DFT results

r²SCAN+U gives BeCo₂O₄ (beryllium cobalt oxide) (space group Fd3̄m, cubic) a volume of 8 Å³ per atom.
DFT-r2SCAN gives Ba3SiO5 (space group I4/mcm) a volume of 17 Å³ per atom. In the lab, Ba3SiO5 (I4/mcm) shows a volume of 16.62 Å³/atom (diffraction).
DFT-HSE06 gives alpha-O₆P₂Zn a volume of 12 Å³ per atom. In the lab, it shows a volume of 11.31 Å³/atom (diffraction).
DFT-HSE06 predicts that the Ru-Zn-In-Sn compound Ru₂ZnIn₄Sn (space group P4₂/m, tetragonal) has a volume of 22 Å³ per atom.